Computed values

Compound, Symmetry, expt., Method, Remark, Result
rhombohedral AgRhS2, "R-3m, no. 166", -, r²SCAN, -, gap slope with pressure 3.2 meV/GPa; calculated gap slope with log volume -0.30 eV; calculated least direct gap slope with log volume 0.29 eV; hydrostatic bulk modulus 94.0 GPa
rhombohedral Ni2PdTiO6, "R3, no. 146", -, r2SCAN+U, -, gap slope with pressure 0.0 meV/GPa; calculated gap slope with log volume 0.01 eV; calculated least direct gap slope with log volume -0.94 eV; log moment slope with log volume 0.10; hydrostatic bulk modulus 211 GPa
monoclinic (H3O)Cl·H2O, "P21/c, no. 14", -, r2SCAN+rVV10, -, gap slope with pressure 130 meV/GPa; calculated gap slope with log volume -2.51 eV; calculated least direct gap slope with log volume -2.51 eV; hydrostatic bulk modulus 19.3 GPa
CaMn2Bi2, P21/m, "CaMn2Bi2 (trigonal La2O3-type, P-3m1): bulk modulus = 38.6 GPa (single crystal, 296 K, single-crystal XRD compression curve)", r²SCAN, -, gap slope with pressure -17.3 meV/GPa; calculated gap slope with log volume 0.70 eV; calculated least direct gap slope with log volume 0.91 eV; log moment slope with log volume 0.27; hydrostatic bulk modulus 40.5 GPa
half-Heusler ZrPdSn, -, -, r²SCAN, -, gap slope with pressure 5.9 meV/GPa; calculated gap slope with log volume -0.76 eV; calculated least direct gap slope with log volume -0.32 eV; hydrostatic bulk modulus 129 GPa
monoclinic Y2SnSe4, "C2/m, no. 12", -, r2SCAN+rVV10, -, gap slope with pressure -75.9 meV/GPa; calculated gap slope with log volume 3.42 eV; calculated least direct gap slope with log volume 3.64 eV; hydrostatic bulk modulus 45.1 GPa
monoclinic Ba2Cu(OH)6, "P21/c, no. 14", -, r²SCAN, -, gap slope with pressure 1.6 meV/GPa; calculated gap slope with log volume -0.08 eV; calculated least direct gap slope with log volume -0.10 eV; log moment slope with log volume 0.07; hydrostatic bulk modulus 50.6 GPa
Ti2PS10, P21212, -, r2SCAN+rVV10, -, gap slope with pressure -3.3 meV/GPa; calculated gap slope with log volume 0.04 eV; calculated least direct gap slope with log volume 0.26 eV; hydrostatic bulk modulus 13.4 GPa
GaAl3Sb4, P-43m, -, r2SCAN+rVV10, -, gap slope with pressure 42.9 meV/GPa; calculated gap slope with log volume -2.44 eV; hydrostatic bulk modulus 57.0 GPa
post-perovskite CaSnO3, -, "CaSnO3 (GdFeO3-type perovskite, Pnma): bulk modulus = 163 GPa (isothermal, from high-pressure compression)", r²SCAN, -, gap slope with pressure 53.0 meV/GPa; calculated gap slope with log volume -7.85 eV; calculated least direct gap slope with log volume -7.85 eV; hydrostatic bulk modulus 148 GPa
trigonal InTiNbO6, "P-31c, no. 163", -, r²SCAN, -, gap slope with pressure 14.2 meV/GPa; calculated gap slope with log volume -2.51 eV; calculated least direct gap slope with log volume -3.07 eV; hydrostatic bulk modulus 176 GPa
BiAlBr6, P-1, -, r2SCAN+rVV10, -, gap slope with pressure 28.1 meV/GPa; calculated gap slope with log volume -0.35 eV; calculated least direct gap slope with log volume -0.35 eV; hydrostatic bulk modulus 12.5 GPa
triclinic ZnInF4, "P1, no. 1", -, r²SCAN, -, gap slope with pressure 59.5 meV/GPa; calculated gap slope with log volume -4.54 eV; calculated least direct gap slope with log volume -3.73 eV; hydrostatic bulk modulus 76.3 GPa
γ-NaAsSe2, -, -, r2SCAN+rVV10, -, gap slope with pressure -123 meV/GPa; calculated gap slope with log volume 2.57 eV; calculated least direct gap slope with log volume 2.57 eV; hydrostatic bulk modulus 21.0 GPa
hexagonal Sc2(SeO3)3, "P63/m, no. 176", -, r²SCAN, -, gap slope with pressure 70.9 meV/GPa; calculated gap slope with log volume -1.30 eV; calculated least direct gap slope with log volume -1.48 eV; hydrostatic bulk modulus 18.4 GPa
orthorhombic ordered Cd0.2Zn0.8Te0.8S0.2, "Imm2, no. 44", -, r2SCAN+rVV10, -, gap slope with pressure 71.6 meV/GPa; calculated gap slope with log volume -3.88 eV; calculated least direct gap slope with log volume -3.88 eV; hydrostatic bulk modulus 54.2 GPa
orthorhombic Cs2Al2As2O7, "Imm2, no. 44", -, r²SCAN, -, gap slope with pressure 4.5 meV/GPa; calculated gap slope with log volume -0.22 eV; calculated least direct gap slope with log volume -0.22 eV; hydrostatic bulk modulus 49.0 GPa
rhombohedral CoSi(BO3)2, "R-3, no. 148", -, r2SCAN+U, -, gap slope with pressure -2.3 meV/GPa; calculated gap slope with log volume 0.43 eV; calculated least direct gap slope with log volume 0.27 eV; log moment slope with log volume -0.01; hydrostatic bulk modulus 188 GPa
orthorhombic NbOF3, "P212121, no. 19", -, r²SCAN, -, gap slope with pressure -23.7 meV/GPa; calculated gap slope with log volume 0.79 eV; calculated least direct gap slope with log volume 0.93 eV; hydrostatic bulk modulus 33.5 GPa
triclinic Y3BiO7, "P-1, no. 2", -, r²SCAN, -, gap slope with pressure 23.9 meV/GPa; calculated gap slope with log volume -3.60 eV; calculated least direct gap slope with log volume -3.60 eV; hydrostatic bulk modulus 150 GPa
tetragonal K4Mg3H10, "I4/mmm, no. 139", -, r²SCAN, -, gap slope with pressure 109 meV/GPa; calculated gap slope with log volume -3.30 eV; calculated least direct gap slope with log volume -1.25 eV; hydrostatic bulk modulus 30.4 GPa
triclinic Dy2Si2O7, "P-1, no. 2", -, r²SCAN, 4f levels left out, gap slope with pressure 30.2 meV/GPa; calculated gap slope with log volume -4.21 eV; calculated least direct gap slope with log volume -4.64 eV; hydrostatic bulk modulus 139 GPa
cubic ordered Mg0.75Hg0.25Te, "P-43m, no. 215", -, r2SCAN+rVV10, -, gap slope with pressure 50.5 meV/GPa; calculated gap slope with log volume -2.00 eV; calculated least direct gap slope with log volume -2.00 eV; hydrostatic bulk modulus 39.5 GPa
hexagonal CsK4AuBi2, "P63/mmc, no. 194", -, r2SCAN+rVV10, -, gap slope with pressure 141 meV/GPa; calculated gap slope with log volume -2.10 eV; calculated least direct gap slope with log volume -2.26 eV; hydrostatic bulk modulus 14.9 GPa